Simulation summary

ZrMoSe3Te (space group P3m1), at 2 GPa by rVV10 => volume per atom 23 Å³ per atom
ZnSc2GeN4 (space group Pm) by DFT (r2SCAN) => low-frequency dielectric constant 13
Si7Sn (space group I-42m) by r2SCAN0 => calculated band-gap energy 1.7 eV
Mg6Tl2N (space group Fm-3m, #225) by hybrid DFT (HSE06) => average DOS within approximately ±0.4 eV of the Fermi level 0.348 states/eV per atom
CuAu-ordered CuGaS2 (space group P-4m2, #115) by DFT (LDA) (remark: without LO-TO splitting) => highest Γ-point phonon frequency 353 cm^-1 [measured: CuGaS2 (chalcopyrite, I-42d): highest zone-centre phonon = 372 cm⁻¹ (Raman spectroscopy)]
CaScNi2As2 (space group P-3m1) by DFT (r2SCAN) => mass per unit volume 5.550 g/cm3, average nearest-neighbor distance ⟨dNN⟩ 2.518 Å, lattice parameter a 3.969 Å, unit-cell parameter c 7.723 Å, mean bond length between the Sc site and its 12 nearest neighbours 2.879 Å
AuInS2 (space group R-3m, #166), +2% uniaxial strain along [0001] by PBEsol on HSE06 bands+SOC => 300 K electron mobility averaged over x, y and z 313.5 cm²/Vs, electron mobility along the stress direction at 300 K 505.9 cm²/Vs, average electron mobility perpendicular to the stress at 300 K 217.3 cm²/Vs, p-type carrier mobility at 300 K (orientational average) 28.60 cm²/Vs, 300 K mobility of holes in the loading direction 41.23 cm²/Vs, mean hole mobility transverse to the applied stress at 300 K 22.28 cm²/Vs
SrCdO2 (space group P3_121, #152) by DFT-PBEsol => B0 83 GPa
TiMoSi (space group P-62m, #189) by PET-OMat-S (machine-learned potential) (remark: without LO-TO splitting) => highest Γ-point phonon frequency 439 cm^-1
SrCa3Ag6In2 (space group Pm) by DFT-PBEsol => B0 54 GPa
CaCdBr2 (space group R-3m, #166) by DFT (r2SCAN) (remark: without LO-TO splitting) => highest Γ-point phonon frequency 242 cm^-1
Y2AlSi2 (space group Immm, #71), -0.5% biaxial strain in the (001) plane by DFT-PBEsol => frequency of the lowest Γ-point optical mode (negative values denote imaginary frequencies) 145.9 cm^-1